Computed values

W2Se3S, 2D sheet / DFT-HSE06 / computed direct band gap 2.253 eV
HfZrO4, 2D sheet, +2% uniaxial strain in its plane, at right angles to a shortest lattice vector, other dimensions held / DFT-PBE / computed direct band gap 4.585 eV
GaN, -1% uniaxial strain along [11-20] / HSE06@PBE / computed direct band gap 2.905 eV; vs measured: unstrained GaN (wurtzite, P63mc): band gap 3.39 eV (298 K)
TiSnS4 (P-3m1), -2.4% biaxial strain in the (0001) plane / r2SCAN+rVV10 / computed direct band gap 0.709 eV
GaB2N2P (P3m1), at 16 GPa / GLLB-SC / computed direct band gap 1.224 eV
NaLiBr2 (P4/mmm), on the lattice of NaLiCl2 / GW (G0W0 from PBE) / computed direct band gap 7.633 eV
GaS, 2D sheet / HSE06@PBE / computed direct band gap 3.810 eV
rock-salt AgCl (Fm-3m), -3% biaxial strain in the (111) plane, other dimensions held / PBE+D3(BJ) / computed direct band gap 3.436 eV; vs measured: unstrained AgCl (Fm-3m): smallest direct gap 5.1 eV (roughly, at an unstated temperature, from the absorption edge)
Pb2SSe (P4/mmm) / DFT-PBEsol (remark: doubtful: the gap is so narrow that the bands may be crossed or inverted) / computed direct band gap 0.049 eV; vs measured: PbS0.5Se0.5 (alloy, Fm-3m): band gap 0.33 eV (300 K)
ilmenite LiNbO3 / HSE06@PBE / computed direct band gap 5.860 eV; vs measured: LiNbO3 (R3c): smallest direct gap 4.3 eV (single crystal, 298 K, direct transition)
Zn2As2O7 (C2/m) / SCAN / computed direct band gap 2.590 eV
B2NP (P3m1) / B3LYP / computed direct band gap 2.579 eV